Simulation summary

At the vdW-DF2 level, Ba3Fe2PbO9 (P-3m1) (remark: not the ground state) shows an electronic DOS in a window of about ±0.4 eV centered on the Fermi energy of 0.229 states/eV per atom, a spin polarisation in the vicinity of the Fermi level of -12.50 % and a largest single-site spin moment (m_max) of 3.078 Bohr magnetons.
According to DFT-PBEsol, W5TiAl2 (P-4m2) has an average volume per atom of 15.2 Å^3/atom.
According to PBEsol+DMFT, TaRhAl (Imma) has a calculated band-gap energy of 0.00 eV.
At the SevenNet-0 (machine-learned potential) level, CsRb2AsF6 (R3) (remark: without LO-TO splitting) shows a top zone-centre optical mode of 471 1/cm.
According to DFT-HSE06, GeSi3 (P2/m) (-0.5% biaxial strain in the (010) plane) has an average volume per atom of 20.6 Å^3/atom.
According to DFT-r2SCAN, CsCl-type RuSi (Pm-3m) (-2.4% uniaxial strain along [111]) has an electronic DOS in a window of about ±0.2 eV centered on the Fermi energy of 0.093 states/eV per atom, a strain energy per atom of 5.695 meV per atom and a uniaxial stress (tension positive) of -6.358 GPa.
At the PET-OMat-S (machine-learned potential) level, LaNi2In2B (P4/mmm) shows a formation energy from the elements of -0.26 eV/atom.
At the SevenNet-0 (machine-learned potential) level, CoNi2 (I4/mmm) (-1% biaxial strain in the (001) plane) shows a strain energy per atom of 1.429 meV per atom and a ⟨σ_∥⟩ (tension positive) of -2.148 GPa.
According to vdW-DF-C09, Mg2LuAg (F-43m) has an electronic DOS in a window of about ±0.2 eV centered on the Fermi energy of 0.587 states/eV per atom and an average electron speed at the Fermi level of 4.875 10⁵ m/s.
According to revPBE0, Ba2ZrSnO6 (I4/m) has a calculated band-gap energy of 6.70 eV. As measured, BaZr0.5Sn0.5O3 (alloy, Pm-3m) has a band gap of 4.2 eV (UV-vis diffuse reflectance at room temperature).
At the DFT-r2SCAN level, Rb2LuAgCl6 (Fm-3m) (remark: without LO-TO splitting) shows a top zone-centre optical mode of 310 1/cm.
According to DFT-PBEsol, Na2La2SSe3 (P3m1) (remark: without LO-TO splitting) has a top zone-centre optical mode of 239 1/cm.
At the TPSS level, BeAg2TiSe4 (I-4) shows a calculated minimum direct band gap of 1.423 eV.
According to BEEF-vdW, RbAcSeTe (R3m) has a formation energy from the elements of -1.68 eV/atom.
At the SevenNet-l3i5 (machine-learned potential) level, La2Ni2GaAs (P-6m2) shows an average volume per atom of 21.2 Å^3/atom.
At the DFT-HSE06 level, RbZnLuBr6 (P312) shows a lowest Γ-point phonon frequency excluding acoustic modes (imaginary reported as negative) of 37.74 1/cm.